{"formula": "chalcopyrite cadmium germanium arsenide", "sg": "I-42d", "case": "ε_biax = +1.5% in the (001) plane", "xc": "MACE-MPA-0 (machine-learned potential)", "lowest zone-centre optic mode frequency (negative when imaginary) [cm-1]": 38.88}
{"formula": "orthorhombic Ti2SiGe", "sg": "Pmmm", "xc": "GGA-PBE", "formation enthalpy [eV atom⁻¹]": -0.48}
{"formula": "B1 lithium hydride", "xc": "GGA-PBE", "average volume per atom [A^3/atom]": 8.2, "lab value": "volume 8.16 Å³/atom (diffraction)"}
{"formula": "Au5Ag", "sg": "P2/m", "case": "-1.2% biaxial strain in the (001) plane", "xc": "EAM (force field)", "average volume per atom [A^3/atom]": 16.7}
{"formula": "Ba2AsVO6", "sg": "Amm2", "xc": "HSE", "remark": "doubtful: the k-mesh, or the interpolation on it, may be too coarse", "maximum spin magnetic moment on a single atom [μB]": 0.543}
{"formula": "monoclinic Pt2SSe3", "sg": "P2/m", "case": "-3% [010] uniaxial strain", "xc": "PBE+D3(BJ)", "longest S–neighbour distance in the first coordination sphere [Å]": 2.418, "avg. transverse strain εT [%]": 1.315}
{"formula": "Al2GeO5", "sg": "Pnma", "xc": "rigid-ion Morse (force field)", "remark": "without LO-TO splitting", "highest phonon wavenumber at q = 0 (without LO–TO splitting) [cm-1]": 988}
{"formula": "ZrTaTi2Ge2Si6", "sg": "C2", "xc": "r²SCAN", "formation enthalpy [eV atom⁻¹]": -0.45}
{"formula": "BiSbTe3", "case": "two-dimensional structure, uniaxial strain of -0.75% in the sheet plane, transverse to the shortest primitive vector", "xc": "CHGNet 0.3.0 (machine-learned potential)", "E_strain [meV atom⁻¹]": 0.088, "uniaxial membrane stress (negative in compression) [N/m]": -0.119}
{"formula": "half-Heusler PtScSb", "sg": "F-43m", "xc": "GGA-PBE", "bulk modulus [GPa]": 113}
{"formula": "Ni4InBi", "sg": "P-6m2", "xc": "GGA-PBEsol", "average volume per atom [A^3/atom]": 14.1}
{"formula": "FeCoTe2", "sg": "Imm2", "xc": "MACE-MPA-0 (machine-learned potential)", "average volume per atom [A^3/atom]": 18.1}